Computed values

formula; space group; system; method; remark; highest zone-center phonon frequency [cm⁻¹]; measured
Bi2MnFeO6; P4/mmm; -; CHGNet 0.3.0 (machine-learned potential); without LO-TO splitting; 581; -
tetragonal ThOS; P4/nmm, No. 129; -; DFT-PBEsol; without LO-TO splitting; 479; -
Ag5CuBi2; Pm; -; PET-MAD-S 1.6 (machine-learned potential); without LO-TO splitting; 138; -
hexagonal Ca3BiPAs2; P-6m2, No. 187; -; MACE-MPA-0 (machine-learned potential); without LO-TO splitting; 279; -
orthorhombic LaYAl2O6; Imm2, No. 44; -; DFT-PBE; without LO-TO splitting; 724; -
cubic AgAu3; Pm-3m, No. 221; on the lattice of CuAu3; EAM (force field); without LO-TO splitting; 176; -
2H delafossite CuGaO2; -; -; WC; without LO-TO splitting; 755; CuGaO2 (rhombohedral delafossite, R-3m): highest zone-centre phonon 729 cm⁻¹ (Raman spectroscopy)
Sr2OI2; Cmmm; -; DFT-PBEsol; without LO-TO splitting; 351; -
cubic Na2Zn3Te4; P-43m, No. 215; -; DFT (LDA); without LO-TO splitting; 282; -
CoPt; Pm-3m; -; PW91; without LO-TO splitting; 191; -
cubic HfZn; Pm-3m, No. 221; -; optB88-vdW; without LO-TO splitting; 157; -
orthorhombic Mo3ReSe8; Pmm2, No. 25; -; GFN1-xTB (tight binding); "doubtful: it relaxed to a cell whose proportions differ from the given one's by over 8%; without LO-TO splitting"; 290; -
tetragonal Sr2HfNbO6; P4/mmm, No. 123; -; MACE-MPA-0 (machine-learned potential); without LO-TO splitting; 689; -
tetragonal ordered Mg0.25Hg0.25Zn0.5Te; P-4m2, No. 115; -1.5% uniaxial strain along [100]; PET-OMat-S (machine-learned potential); without LO-TO splitting; 274; -
monoclinic Ti4NbN5; C2/m, No. 12; -; GFN1-xTB (tight binding); without LO-TO splitting; 477; -
tetragonal RuNbN2; P4/mmm, No. 123; at 9 GPa; DFT-PBE; without LO-TO splitting; 488; -
cubic TiGe; F-43m, No. 216; -; DFT-PBE; without LO-TO splitting; 243; -
cubic Li2CdPb; Fm-3m, No. 225; -; MACE-MPA-0 (machine-learned potential); without LO-TO splitting; 262; -
trigonal ordered InP0.5As0.5; P3m1, No. 156; +3% biaxial strain in the (0001) plane, other dimensions held; DFT (r2SCAN); without LO-TO splitting; 310; -
cubic ZrO2; Fm-3m, No. 225; at 6 GPa; PET-OMat-S (machine-learned potential); without LO-TO splitting; 567; ZrO2 (monoclinic, P21/c) at ambient pressure: highest zone-centre phonon 753 cm⁻¹ (powder, Raman spectroscopy)
Sr2HgP2; Ibam; -; PET-OMat-S (machine-learned potential); without LO-TO splitting; 255; -
orthorhombic Cu3PSb; Pmm2, No. 25; -; PET-OMat-S (machine-learned potential); without LO-TO splitting; 340; -
hexagonal Mg2MoN2Cl; P-6m2, No. 187; -; PET-MAD-S 1.6 (machine-learned potential); without LO-TO splitting; 630; -
rhombohedral ordered Sn0.2Si0.8C; R3m, No. 160; -; DFT-PBEsol; without LO-TO splitting; 920; -
SrCaRu2O6; I-42m; -; SevenNet-l3i5 (machine-learned potential); without LO-TO splitting; 561; -
cubic AuAl; Fd-3m, No. 227; -; DFT-PBEsol; without LO-TO splitting; 213; -
rhombohedral GaAlS3; R-3c, No. 167; -; MACE-MPA-0 (machine-learned potential); without LO-TO splitting; 384; -
trigonal MgGeZn2O4; P3m1, No. 156; -; MACE-MPA-0 (machine-learned potential); without LO-TO splitting; 544; -
AlCu; R-3m; +2.4% uniaxial strain along [0001], other dimensions held; PET-OMat-S (machine-learned potential); without LO-TO splitting; 269; -
orthorhombic ordered Si0.5Sn0.5; Pmma, No. 51; -1% uniaxial strain along [010]; MACE-MPA-0 (machine-learned potential); without LO-TO splitting; 381; -
W2GeSi3; Cm; -; MACE-MPA-0 (machine-learned potential); without LO-TO splitting; 381; -
rock-salt SrTe; Fm-3m; +1.6% biaxial strain in the (001) plane, other dimensions held; DFT (r2SCAN); without LO-TO splitting; 119; -